DFT results

We ran r²SCAN+rVV10 on rubidium hydroxide (RbOH) in Cmc2₁ and found that its calculated least direct gap is 4.37 eV.

In the lab, CuSrSF (P4/nmm) shows a band gap of 3.1 eV. When CuSrSF in Cmme is calculated with hybrid DFT (HSE06), the calculated least direct gap is 2.69 eV.